1. IrRu (Pm-3m): MACE-MPA-0 (machine-learned potential) E_f 0.59 eV atom⁻¹
2. KO3Br (R3m), -2% equibiaxial strain in (0001): PBEsol+D3 (remark: doubtful: it relaxed to a cell whose proportions differ from the given one's by over 8%) directionally averaged hole effective mass (harmonic mean) 0.874 m_e, strain energy Es 2.600 meV atom⁻¹, average in-plane normal stress (+ tensile, − compressive) -1.372 GPa
3. V3HfO8 (P2/m): LAK near-Fermi-level density of states (DOS, window half-width ≈ 0.4 eV) 0.389 states/eV per atom, degree of spin polarisation around EF 99.97 %, maximum site-projected spin moment 1.299 Bohr magnetons
4. SnGeO2 (Cmc21): HSE06@PBE calculated band gap 2.30 eV
5. wurtzite indium arsenide: SCAN energy difference ΔE with respect to the zincblende phase 9.13 meV atom⁻¹
6. Mn2OSe (P-4m2), +1% biaxial strain in the (001) plane: rVV10+U magnetic moment per atom 0.00 μ_B/atom
7. polar orthorhombic zirconia, 7.5 GPa: PBEsol (remark: without LO-TO splitting) highest Γ-point phonon frequency 737 cm⁻¹ [experimental value: ZrO2 (monoclinic, P21/c) at ambient pressure: highest zone-centre phonon 753 cm⁻¹ (powder, Raman spectroscopy)]
8. CuBiSeO (P4/nmm): PET-OMat-S+D3(BJ) (machine-learned potential) softest optical mode frequency at q = 0 (negative if unstable) 57.27 cm⁻¹
9. HgSnSeTe (R3m): r²SCAN (remark: doubtful: it includes the strain energy of another functional's geometry) E_f -0.20 eV atom⁻¹
10. SiGe (P3m1), -1.5% biaxial strain in the (11-20) plane: Tersoff (force field) strain energy Es 5.862 meV atom⁻¹, average in-plane normal stress (+ tensile, − compressive) -3.005 GPa
11. MoSSe, two-dimensional (2D) nanosheet, in-plane εxx = εyy = +1%: PBEsol (remark: doubtful) electron affinity χ 3.76 eV
12. Cd2GeSiO6 (R3): SevenNet-0 (machine-learned potential) (remark: without LO-TO splitting) highest Γ-point phonon frequency 701 cm⁻¹
13. Y4LaMg5 (P4/mmm), under uniaxial strain of -1.5% in the [100] direction, other dimensions fixed: PBE avg. NN distance rNN 3.287 Å, d_min(La–first shell) 3.419 Å, longest La bond length in the first coordination shell 3.996 Å
14. Mn4Se3Te, sheet, +0.75% uniaxial strain along a shortest lattice vector: PBEsol a-axis lattice constant 3.658 Å, cell parameter along the b axis 6.952 Å, avg. NN distance rNN 2.362 Å, height difference Δz between the highest and lowest atoms 3.322 Å, d_min(Se–first shell) 2.333 Å, longest Se bond length in the first coordination shell 2.368 Å
15. HfZrO4 (HZO) (P-4m2), lattice parameters set to HfTiO4 values: PBEsol avg. NN distance rNN 2.047 Å, mean Zr-site bond distance (CN = 4) 2.053 Å
16. BaO2 (Cmcm): PBEsol mean atomic volume 20.6 Å³ per atom [experimental value: BaO2 (I4/mmm): volume 16.52 Å³/atom (diffraction)]
17. Ge2Bi2SeTe4 (Cm): HSEsol calculated band gap 0.20 eV
18. TiSrY2O6 (R32): PBEsol mean atomic volume 14.5 Å³ per atom
19. Pb2HfZrO6 (P4mm): LAK (remark: doubtful: it includes the strain energy of another functional's geometry) E_f -2.90 eV atom⁻¹
20. tetragonal BaTiO3 (P4mm), -1% biaxial strain in the (001) plane: rigid-ion Morse (force field) (remark: doubtful) mean atomic volume 12.7 Å³ per atom [experimental value: unstrained BaTiO3 (P4mm): volume 12.86 Å³/atom (diffraction)]
21. RuV2CoO6 (R3), biaxially strained by +2% in the (0001) plane, cell otherwise fixed: LDA near-Fermi-level density of states (DOS, window half-width ≈ 0.2 eV) 0.802 states/eV per atom, degree of spin polarisation around EF 46.40 %, maximum site-projected spin moment 1.417 Bohr magnetons
22. PdAuBi8 (C222), -2% biaxial strain in the (100) plane: r²SCAN a-axis lattice constant 6.814 Å, cell parameter along the b axis 12.60 Å, c-axis length 6.688 Å, density 11.42 g/cc, avg. NN distance rNN 2.937 Å, d_min(Au–first shell) 2.996 Å
23. AuCu5Sn6 (C2/m), +3% biaxial strain in the (010) plane: PET-OMat-S (machine-learned potential) mean atomic volume 20.6 Å³ per atom
24. Ba2RuNbO6 (P4/mmm): HSE03 maximum site-projected spin moment 0.835 Bohr magnetons
25. Hf2NbN3 (P-3m1), +4.5% uniaxial strain along [0001]: PBEsol mean atomic volume 11.2 Å³ per atom
26. CdS (cadmium sulfide) (P63/mmc), +2% uniaxial deformation along [11-20]: r²SCAN calculated band gap 1.11 eV [experimental value: unstrained CdS (P63mc): band gap 2.5 eV]
27. Al2AsBi (P-4m2): PBE+D3(BJ) (remark: without LO-TO splitting) highest Γ-point phonon frequency 343 cm⁻¹
28. V3HfN4 (P4/mmm): SevenNet-l3i5 (machine-learned potential) (remark: without LO-TO splitting) highest Γ-point phonon frequency 634 cm⁻¹
29. TiAsCl (P3m1), -1% equibiaxial strain in (0001): LDA softest optical mode frequency at q = 0 (negative if unstable) 155.6 cm⁻¹
30. AuMn2NiO4 (Pmmm): LDA mean atomic volume 10.2 Å³ per atom
31. Mg2GeO4 (magnesium orthogermanate) (P-3m1), -1% equibiaxial strain in (0001): PBE softest optical mode frequency at q = 0 (negative if unstable) 118.2 cm⁻¹, average high-frequency dielectric constant 3.154, long-wavelength index of refraction (isotropic average) 1.776, ne − no 0.076 [experimental value: unstrained Mg2GeO4 (Fd-3m): refractive index 1.769 (powder, at 589 nm, grain immersion in white light)]
32. NaLiBi2O6 (R3): MACE-MPA-0 (machine-learned potential) (remark: without LO-TO splitting) highest Γ-point phonon frequency 635 cm⁻¹